Simulation summary

compound, symmetry, measured, method, remark, result
Gd2Pt17, R-3m, -, GGA-PBE, -, magnetic moment per atom 0.73 μB per atom
KAl2S2I3, P-1, -, GGA-PBE, -, theoretical minimum direct band gap 3.70 eV
NdO(OH), P2_1, -, HSE, 4f levels left out, theoretical band gap E_g 5.61 eV
MgHfF6, Fm-3m, -, the Bethe-Salpeter equation (on r²SCAN's bands), -, BSE binding energy of the lowest singlet exciton 3.579 eV; E(first bright exciton) − E(S_1) 733 meV; total oscillator strength per unit volume of the lowest-energy bright exciton 0.54 per nm³; lowest bright exciton oscillator strength for optimally polarised light 0.5 per nm³; exciton singlet–triplet splitting 330.9 meV
lutetium oxyhydride (LuHO), P4_2/mmc, -, r²SCAN+rVV10, -, magnetic moment per atom 0.00 μB per atom
K2FeH7, Imm2, -, r²SCAN, -, atomic volume 13.3 A^3/atom
Cs3FeCl2F4, P4/mmm, -, r²SCAN+U+rVV10, -, magnetic moment per atom 0.00 μB per atom
AlCr2SeCl7, Cm, -, r²SCAN+rVV10, -, largest atom-resolved magnetic moment 2.76 μ_B; net magnetization 0.00 T; energy advantage of parallel spin alignment over the best alternative arrangement -3 meV per magnetic atom
Bi4Co3TcO12, Pmm2, -, r²SCAN, -, formation enthalpy -1.25 eV/atom
BaMgSiS4, I222, -, r²SCAN, -, formation enthalpy -1.58 eV/atom
Tl2MgO4, Imma, -, r²SCAN, -, density ρ 8.60 g/cm3; energy relative to the most stable decomposition products 33 meV/atom; cohesive energy of the solid 3.84 eV/atom
KNbCl6, C2/c, -, r²SCAN+rVV10, -, atomic volume 25.9 A^3/atom
TlSe-type KInS2, I4/mcm, KInS2 (C2/c): volume = 27.91 Å³/atom (diffraction), HSE, -, atomic volume 26.1 A^3/atom
RaMn2Bi2, Pnma, -, r²SCAN, -, magnetic moment per atom 0.00 μB per atom
CuMn2InTe4, I-42m, -, r²SCAN+rVV10, -, theoretical band gap E_g 1.19 eV
Ta2Ni2Os, I4/mmm, -, r²SCAN, -, density ρ 15.80 g/cm3; cohesive energy of the solid 7.02 eV/atom; DOS at E_F 0.52 per eV per atom
cubic strontium zirconate, -, -, GW (G0W0@r²SCAN), -, theoretical band gap E_g 5.48 eV
Zr2N, P4_2/mnm, -, r²SCAN, -, formation enthalpy -1.38 eV/atom
V2OCl2, P-6m2, -, r²SCAN+rVV10, -, atomic volume 16.4 A^3/atom
Al3SbTe6, P31m, -, r²SCAN+rVV10, -, theoretical smallest direct bandgap minus fundamental bandgap of an isolated layer 0.11 eV; single-layer E_vac − E_VBM (E_vac − E_F for a metal) 4.63 eV; vacuum level difference across the freestanding monolayer 0.18 eV; theoretical band gap shift of the free-standing single layer relative to the bulk 0.13 eV; 2D magnetization M_2D of a freestanding layer 0 μB per nm²
Cs2CoO3, Cmcm, -, r²SCAN+rVV10, -, largest atom-resolved magnetic moment 2.75 μ_B; net magnetization 0.00 T; energy advantage of parallel spin alignment over the best alternative arrangement -369 meV per magnetic atom
Mo3O(P2O7)2, Pmmn, -, r²SCAN+U, -, theoretical band gap E_g 2.50 eV
EuIrAl4Si2, P4/mmm, "saturation moment per atom = 0.875 μB (tetragonal ordered KCu4S3-type, single crystal, 2 K, isothermal magnetization)", GGA-PBE, -, largest atom-resolved magnetic moment 6.71 μ_B; net magnetization 0.00 T; absolute DOS spin polarization at E_F 0.0 %; energy advantage of parallel spin alignment over the best alternative arrangement -1 meV per magnetic atom
lutetium fluoride (LuF3), Pnma, -, r²SCAN+rVV10, -, atomic volume 11.3 A^3/atom
C5H3O2N2Cl, P1, -, r²SCAN+D4, -, magnetic moment per atom 0.00 μB per atom
Eu2CrO4, I4/mmm, -, r²SCAN, -, atomic volume 12.7 A^3/atom
pyrite-type iron ditelluride, Pa-3, "FeTe2 (Pnnm): density = 8.094 g/cm³ (300 K), cohesive energy = 3.02 eV per atom (atomization enthalpy at 298 K, from formation enthalpy)", GGA-PBE, -, density ρ 8.35 g/cm3; energy relative to the most stable decomposition products 46 meV/atom; cohesive energy of the solid 3.37 eV/atom; DOS at E_F 0.14 per eV per atom
RbHoSe2, R-3m, -, HSE, 4f levels left out, theoretical minimum direct band gap 3.57 eV
RbSrPt4, Cmmm, -, LDA, -, theoretical band gap E_g 0.00 eV
Tl2CuF4, P2_1/c, -, r²SCAN+rVV10, -, atomic volume 16.9 A^3/atom
LiCl·6H2O, C2, -, r²SCAN, -, magnetic moment per atom 0.00 μB per atom
PaOs2Si2, I4/mmm, -, r²SCAN, the magnetic order is undecided, largest atom-resolved magnetic moment 0.18 μ_B; net magnetization 0.03 T; absolute DOS spin polarization at E_F 19 %; energy advantage of parallel spin alignment over the best alternative arrangement 1 meV per magnetic atom